Computed values

Task: estimate the r2SCAN+SOC result for TiNbAu in #129 (at 8 GPa).
Answer: cell volume per atom 16.4 Å^3/atom

Q: What does SevenNet-l3i5 (machine-learned potential) give for LiTlCl<sub>2</sub> in #63?
A: The bulk elastic modulus is 22 GPa.

Task: estimate the HSE06 result for Ni<sub>3</sub>Sn in #194 (+0.8% biaxial strain in the (0001) plane) (remark: without LO-TO splitting).
Answer: highest phonon wavenumber at q = 0 (without LO–TO splitting) 264 1/cm

Q: What does LAK give for BaCdBiH in P3m1?
A: The hole effective mass (harmonic mean over directions) is 0.135 m_0.

Q: What does PBEsol give for Ga<sub>2</sub>Al<sub>2</sub>P<sub>3</sub>Sb in #156?
A: The theoretical energy gap is 0.00 eV.

Q: What does DSH give for CsScGeBr<sub>6</sub> in #149?
A: The theoretical lowest direct bandgap is 5.475 eV.

Q: What does SOGGA give for AuCrO2 in Cmcm?
A: The magnetization M is 0.00 μB per atom.

Task: estimate the r²SCAN result for hcp Ag in #194 (-2% biaxial strain in the (11-20) plane).
Answer: ρ 10.49 g cm⁻³, average nearest-neighbor distance 2.863 Å, shortest center-to-vertex distance in the Ag coordination polyhedron 2.863 Å, longest Ag–X distance (X = first-shell neighbor) 2.967 Å and lattice strain Δd/d<sub>0</sub> of the (11-20) planes 2.812 %
As measured, unstrained Ag (phase not stated) has a density of 10.5 g/cm³ (293 K, cubic).

Task: estimate the PBEsol result for CdGaAlSSe<sub>3</sub> in #1.
Answer: electron effective mass m* 0.18 m_0

Q: What does HSE06 give for Rb<sub>2</sub>HfCl<sub>2</sub>I<sub>4</sub> in #12 (+0.5% uniaxial strain along [100])?
A: The unit cell dimension a is 13.25 Å, the lattice parameter b is 8.247 Å, the c-axis lattice parameter is 6.750 Å, the ρ is 4.245 g cm⁻³, the average nearest-neighbor distance is 2.873 Å and the shortest center-to-vertex distance in the Cl coordination polyhedron is 2.424 Å.

Task: estimate the LDA result for scheelite-type CaMoO<sub>4</sub>.
Answer: formation energy from the elements -2.88 eV/atom
In experiments on CaMoO4 (I41/a), the formation enthalpy is -1546 kJ/mol, or -2.671 eV/atom (298 K, Kubaschewski's thermochemical tables).

Task: estimate the TPSS result for MnIn<sub>4</sub> in #229.
Answer: magnetization M 0.00 μB per atom

Q: What does HSE06 give for MgTi2O4 in Fd-3m (+2% uniaxial strain along [001])?
A: The density of states within about 0.4 eV of the Fermi energy is 0.338 states/eV per atom, the elastic strain energy is 1.876 meV per atom and the σ (uniaxial, tension positive) is 2.893 GPa.

Q: What does N12 give for Y<sub>2</sub>Ir<sub>2</sub>Ag in #71?
A: The cell volume per atom is 20.2 Å^3/atom.

Q: What does WC give for Cd<sub>2</sub>Si<sub>2</sub>PSb<sub>3</sub> in #5?
A: The cell volume per atom is 27.3 Å^3/atom.

Task: estimate the AM05 result for CoCu in Amm2.
Answer: theoretical energy gap 0.00 eV